Formula & Symmetry & Case & Method & Remark & Result & measured \\
\hline
orthorhombic ordered Sn₀.₅Ge₀.₅S₀.₅Se₀.₅ & Pmc2₁, #26 & - & HSE06@PBE & - & calculated bandgap 0.97 eV & - \\
triclinic Sr₄Hf₃NbO₁₂ & P-1, #2 & - & SevenNet-0 (machine-learned potential) & - & cell volume per atom 13.8 A^3/atom & - \\
orthorhombic LiB₂C₄ & Amm2, #38 & neutral B on the Li site, 28-atom cell, from the pure elements & PET-MAD-S 1.6 (machine-learned potential) & - & formation energy E_f 2.00 eV & - \\
rhombohedral YFe₃ & R-3m, #166 & - & DFT-PBE & - & near-Fermi-level density of states (DOS, window half-width ≈ 0.4 eV) 1.012 states/eV per atom; spin polarisation of the electronic states near the Fermi level -18.39 %; max. atomic spin moment ms 2.225 μB & ordered moment = 1.77 μB (polycrystal, for Fe, 2 K, mean over Fe sites) \\
Ag & R-3m & (11-20) surface, 4.3 Å film & DFT-PBEsol & - & workfunction 4.38 eV & Ag (Fm-3m): work function = 4.3 eV (bulk) \\
HfTi3O8 & P2 & - & DFT-HSE06 & - & calculated widest band gap in the vicinity of the Fermi level 4.392 eV; calculated gap between the highest occupied and lowest unoccupied levels 4.392 eV & - \\
tetragonal Ni₂B & I4/mcm, #140 & - & DFT-PBE & - & cell volume per atom 8.8 A^3/atom & volume = 8.82 Å³/atom (diffraction) \\
ordered In₀.₇₅Ga₀.₂₅Se & - & 2D sheet & DFT-PBEsol & - & enthalpy of formation -0.49 eV per atom & - \\
Ta₃Se₅S & - & 2D sheet & DFT-PBE & doubtful: it includes the strain energy of another functional's geometry & mixing enthalpy ΔH_mix with respect to TaS₂ and TaSe₂ in the same 2D structure -0.348 meV atom⁻¹ & - \\
monoclinic TiCrTe₄ & C2/m, #12 & - & rev-vdW-DF2 & - & cell parameter a 14.31 Å; unit-cell parameter b 3.782 Å; lattice constant c 6.401 Å; mass density 6.501 g/cm3; average nearest-neighbor distance ⟨dNN⟩ 2.715 Å; interaxial angle β in the conventional cell 115.9 degrees & - \\
cubic LiBeIrCu & F-43m, #216 & - & DFT-PBEsol & - & near-Fermi-level density of states (DOS, window half-width ≈ 0.4 eV) 0.264 states/eV per atom & - \\
cubic Co₂FeSi & Fm-3m, #225 & neutral Co vacancy defect, 32-atom cell & DFT-PBE & - & average outward displacement of the defect's nearest neighbors -0.089 Å; maximum host-atom displacement Δr_max 0.131 Å & - \\